DFT results

Ti2RhAl3 (space group Pmm2, #25) by MACE-MPA-0 (machine-learned potential) -> lowest optical phonon at the zone centre (negative if imaginary) 69.36 cm⁻¹
L12 Pd3Au, under biaxial strain of +2% in the (110) plane by DFT (PBEsol) (remark: doubtful) -> mean Fermi velocity 2.557 10⁵ m/s
CoFePt2Ni4 (space group Pmmm), -1.6% biaxial strain in the (001) plane by DFT-LDA -> magnetic moment 0.92 μB per atom
In7P6As (space group Cm, #8) by DFT (PBEsol) -> lattice constant a 18.19 Å, lattice constant b 4.180 Å, lattice constant c 10.23 Å, density 4.900 g/cm³, mean distance to the nearest neighbour 2.550 Å, β of the conventional cell 112.0 °
Cu2InAlO4 (space group P-3m1, #164), keeping the Cu2GaAlO4 lattice by DFT (PBE) (remark: without LO-TO splitting) -> highest zone-center phonon 826 cm⁻¹
RbLuS2 (space group R-3m, #166) by revPBE+D3(BJ) -> hole mass (harmonic mean over directions) 0.513 m_e
hexagonal molybdenum phosphide, under biaxial strain of -2.4% in the (0001) plane by SevenNet-l3i5 (machine-learned potential) (remark: without LO-TO splitting) -> highest zone-center phonon 369 cm⁻¹; vs experiment: unstrained MoP (P-6m2): highest zone-centre phonon = 409 cm⁻¹ (single crystal, Raman at room temperature)
WO3 (space group Pm-3m) by DFT (PBE) (remark: doubtful: it includes the strain energy of another functional's geometry) -> formation energy -2.22 eV per atom; vs experiment: formation enthalpy = -843 kJ/mol (ReO3 type)
InYO3 (space group P3m1, #156) by MACE-MPA-0 (machine-learned potential) (remark: without LO-TO splitting) -> highest zone-center phonon 478 cm⁻¹; vs experiment: InYO3 (P63cm): highest zone-centre phonon = 611 cm⁻¹ (powder, 295 K, Raman)
Zr2Ni (space group I4/mcm, #140) by optB88-vdW -> theoretical band gap 0.00 eV; vs experiment: band gap = 0 eV (a metal, no gap)
SiGe (space group Imm2, #44) by HSE06 hybrid DFT -> theoretical smallest direct gap 1.027 eV
RbScO2 (space group P63/mmc), -4.5% biaxial strain in the (0001) plane, other dimensions held by DFT (PBE) -> electron effective mass 0.60 electron masses
Ruddlesden-Popper Sr2TiO4 (space group I4/mmm) by rigid-ion Morse (force field) -> shear modulus (Hill average) 57.97 GPa, Young's modulus (Hill average) 149.5 GPa, elastic constant C11 187.4 GPa, elastic constant C12 76.23 GPa, elastic constant C13 84.62 GPa, elastic constant C33 198.6 GPa
WMo7 (space group P2/m, #10) by MACE-MPA-0 (machine-learned potential) -> lowest optical phonon at the zone centre (negative if imaginary) 103.4 cm⁻¹
BaCaTi2O6 (space group P4/mmm, #123), +0.8% uniaxial strain parallel to [110] by DFT (PBE) (remark: doubtful) -> hole mass (harmonic mean over directions) 1.231 m_e
rock salt silicon carbide, under biaxial strain of +1% in the (001) plane by DFT (PBEsol) -> density of states within about 0.2 eV of the Fermi level 0.147 states/eV per atom, energy relative to the unstrained cell 2.045 meV/atom, mean in-plane stress, positive in tension 4.064 GPa, mean Fermi velocity 4.995 10⁵ m/s
BiSbO4 (space group Cmmm) by DFT (PBEsol) -> volume 14.3 Å³ per atom; vs experiment: BiSbO4 (C2/c): volume = 12.86 Å³/atom (293 K, diffraction)
WTi3Si2Ge2 (space group Pm) by MACE-MPA-0 (machine-learned potential) (remark: doubtful: it relaxed to a cell whose proportions differ from the given one's by over 8%) -> lowest optical phonon at the zone centre (negative if imaginary) 76.86 cm⁻¹
delafossite CuAlO2 (space group R-3m), -0.8% biaxial strain in the (0001) plane by rigid-ion Morse (force field) -> volume 9.7 Å³ per atom; vs experiment: unstrained CuAlO2 (R-3m): volume = 10.04 Å³/atom (diffraction)
Pt2MnSe3 (space group P-3m1) by DFT-LDA -> volume 18.5 Å³ per atom
Al2PAs (space group R3m, #160), (0001) biaxial strain, ε∥ = +2.4%, ε⊥ = 0 by r2SCAN meta-GGA -> theoretical band gap 1.83 eV
La2ScAlO6 (space group P4/mmm), at 3 GPa by DFT (PBEsol) -> hole mass (harmonic mean over directions) 0.745 m_e
GeSSe (space group P-3m1, #164), under biaxial strain of +0.75% in the (0001) plane by PBE+D3(BJ) -> density of states within about 0.2 eV of the Fermi level 0.199 states/eV per atom, energy relative to the unstrained cell 0.949 meV/atom, mean in-plane stress, positive in tension 1.161 GPa
Zn2GeSiN4 (space group P2_1, #4) by GLLB-SC -> theoretical smallest direct gap 4.236 eV